1. 2H-indium arsenide, -1% uniaxial deformation along [11-20]: PBEsol (remark: without LO-TO splitting) highest Γ-point phonon frequency 215 cm⁻¹; vs experiment: InAs (P63mc): highest zone-centre phonon = 217.2 cm⁻¹ (nanostructure, 78 K, Raman scattering)
2. TiTaSnSe6 in P3m1: vdW-DF2 theoretical energy band gap 0.00 eV
3. GaPd2Sc3 in P4/mmm, No. 123: PET-OMat-S (machine-learned potential) G_VRH 37.00 GPa, Hill-averaged Young's modulus 98.61 GPa, elastic modulus C11 140.3 GPa, elastic modulus C12 80.66 GPa, elastic modulus C13 83.65 GPa, elastic modulus C33 112.7 GPa
4. Y2Co2Cu in Immm: PET-OMat-S (machine-learned potential) incompressibility 92 GPa
5. GaNi4Y in Cmmm, No. 65: PBEsol formation energy from the elements -0.51 eV per atom
6. KNa2Ag3SbP in R3m: HSE06 theoretical energy band gap 1.02 eV
7. Mg2HfZr7Zn2 in I4mm, +2% uniaxial strain along [001]: PBEsol N(E) within ~0.4 eV of E_F 0.957 states/eV per atom, strain energy E_s 0.682 meV per atom, stress along the uniaxial loading direction (positive for tension) 0.485 GPa
8. hafnon (hafnium silicate), under biaxial strain of +1.5% in the (001) plane: PET-OMat-S+D3(BJ) (machine-learned potential) strain energy E_s 5.856 meV per atom, average in-plane stress (tensile positive) 5.592 GPa
9. ordered Cd0.5Zn0.5S in R3m, No. 160, -0.8% uniaxial deformation along [0001]: r2SCAN mean transverse normal strain 0.252 %
10. Li2PbRaSe4 in I-42m, No. 121: PBEsol (remark: doubtful) average high-frequency dielectric constant 7.358, n_∞ (orientational average) 2.713
11. CaLi2SSiTe3 in Cm, No. 8: r2SCAN reciprocal of the direction-averaged inverse hole effective mass 0.621 m_0
12. rocksalt barium oxide, uniaxial ε_[001] = +2.4%, ε_⊥ = 0: DSH theoretical energy band gap 4.64 eV; vs experiment: unstrained BaO (Fm-3m): band gap = 4.2 eV (single crystal)
13. Cd2Rb2SnTe4 in C2/m, No. 12: mTASK theoretical direct band gap 1.845 eV
14. GaMgSrZn2 in Imm2, No. 44: r2SCAN N(E) within ~0.2 eV of E_F 0.524 states/eV per atom, polarization-averaged intraband plasma energy 5.598 eV, direction-averaged resistivity scaling figure of merit (ρ_0λ) 11.82 10⁻¹⁶ Ω m²
15. Ga2In2STe3 in P3m1, No. 156, under biaxial strain of +1.5% in the (0001) plane: HSE06+D3(BJ) theoretical energy band gap 0.72 eV
16. Nb3Pt4 in I4/mmm: optB86b-vdW N(E) within ~0.2 eV of E_F 0.642 states/eV per atom
17. LuInSe2 in R3m, +1% biaxial strain in the (0001) plane, other dimensions held: HSE06 theoretical energy band gap 1.16 eV
18. Br6Cu2Te in R-3, No. 148: LDA reciprocal of the direction-averaged inverse hole effective mass 2.012 m_0
19. rock-salt ZnO in Fm-3m, +1% uniaxial strain along [001], other dimensions held: AM05 (remark: without LO-TO splitting) highest Γ-point phonon frequency 242 cm⁻¹; vs experiment: unstrained ZnO (P63mc): highest zone-centre phonon = 551.7 cm⁻¹ (single crystal, 10 K, inelastic neutron scattering)
20. CsF7LuSc in Amm2, No. 38: PBEsol incompressibility 75 GPa
21. NbWV2Ge2 in P4mm: optB88-vdW volume 15.2 Å3/atom
22. LiPdSiY in F-43m, No. 216: HSE06 formation energy from the elements -0.82 eV per atom
23. Ti2Nb2SeS in Imma, +3.38% shear strain between [010] and [001]: optB88-vdW N(E) within ~0.4 eV of E_F 0.683 states/eV per atom, strain energy E_s 1.817 meV per atom, tangential stress 0.916 GPa
24. NbPd4 in I4/m: r2SCAN N(E) within ~0.2 eV of E_F 0.710 states/eV per atom
25. AlCoMn2 in P4mm, No. 99: HSE06 (remark: doubtful: it relaxed to a cell whose proportions differ from the given one's by over 8%) N(E) within ~0.2 eV of E_F 0.280 states/eV per atom, electron spin polarization in an energy window around E_F -11.55 %, maximum local spin moment 4.397 Bohr magnetons
26. LaLiSTe in R-3m, No. 166, under biaxial strain of +1.5% in the (10-10) plane: r²SCAN+SOC strain energy E_s 2.543 meV per atom, average in-plane stress (tensile positive) 0.957 GPa
27. AgAl3Fe2 in P4/mmm, No. 123: PBEsol+DMFT largest long-lived d-shell local moment in the paramagnetic state 0.427 Bohr magnetons, largest instantaneous d-shell moment m_inst 1.669 Bohr magnetons, quasiparticle mass renormalisation 1.538
28. CuInSn in F-43m, No. 216: OFR2 formation energy from the elements -0.03 eV per atom
29. Pt2SrY in Amm2, No. 38: BLYP formation energy from the elements -1.22 eV per atom
30. Pt2CoAl in P4/mmm: optB86b-vdW formation energy from the elements -0.55 eV per atom
31. CdN2Si in I-42d, No. 122, under biaxial strain of -2.4% in the (001) plane: PET-MAD-S 1.6+D3(BJ) (machine-learned potential) strain energy E_s 10.31 meV per atom, average in-plane stress (tensile positive) -5.950 GPa
32. Ag4NiPd in Pmmm, No. 47: PBEsol volume 15.2 Å3/atom